First-principles data

At the GGA-PBEsol level, L10 FePt shows a lowest optical phonon at the zone centre (negative if imaginary) of 167.3 cm⁻¹.

At the GGA-PBE level, HfSi2O6 (space group #21) (remark: without LO-TO splitting) shows a highest zone-center phonon of 1121 cm⁻¹.

At the r²SCAN level, wurtzite CdTe (space group #186) (initial space group Cmc21) shows a computed band gap of 1.20 eV. Experimentally, CdTe (P63mc) has a band gap of 1.47 eV (film, UV-Vis absorption).

According to LDA, Hf3NbO8 (space group #25) (remark: doubtful) has a density of states within about 0.4 eV of the Fermi level of 0.303 states/eV per atom.

At the GW (G0W0 from PBE) level, ordered Sc0.5In0.5N (space group #166) (+3% [0001] uniaxial strain, lateral dimensions fixed) shows a computed band gap of 2.28 eV.

At the MACE-MPA-0 (machine-learned potential) level, BaCaZr2O6 (space group #63) shows a volume of 14.5 Å³ per atom.

At the GGA-PBEsol level, TiNbO4 (space group I-4m2) (at 2.5 GPa) shows a density of states at the Fermi level of 0.600 states/eV per atom, a spin polarisation near the Fermi level of 49.41 % and a largest spin moment on one atom of 0.342 μB.

At the GGA-PBE level, Pb2LaNbO6 (space group #12) shows a density of 7.770 g/cm³, a mean distance to the nearest neighbour of 2.145 Å, a lattice constant a of 10.14 Å, a lattice constant b of 5.974 Å, a lattice constant c of 6.277 Å and a β of the conventional cell of 123.4 °.

According to GGA-PBEsol, Si (space group C2/m) (-0.8% biaxial strain in the (001) plane) has a volume of 20.7 Å³ per atom. In the lab, unstrained Si (Fd-3m) shows a volume of 20.02 Å³/atom (298 K, diffraction).

According to GGA-PBE, alpha-MnSO4 ((100) biaxial strain, ε = +0.75%) has a volume of 12.7 Å³ per atom. When unstrained MnSO4 (Cmcm) is measured, the volume is 12.09 Å³/atom (diffraction).

According to r²SCAN, Ti4VN5 (space group R-3m) has a formation energy of -1.82 eV per atom.

According to GGA-PBE, WMoN2 (space group Pmm2) (+3% biaxial strain in the (010) plane) has a density of states at the Fermi level of 0.570 states/eV per atom, a mean Fermi velocity of 4.929 10⁵ m/s, an energy relative to the unstrained cell of 33.98 meV/atom and a mean in-plane stress, positive in tension of 16.96 GPa.